LDA predicts that In3AlO6 in #146 (ordering with R3 symmetry, 50% of pairs unlike) has an atomic volume of 11.3 Å3/atom. As measured, unstrained HgTe (F-43m) has a volume of 33.85 Å³/atom (diffraction). r2SCAN gives mercury telluride in #154 ((0001) plane strained biaxially by +0.75%) an atomic volume of 33.1 Å3/atom.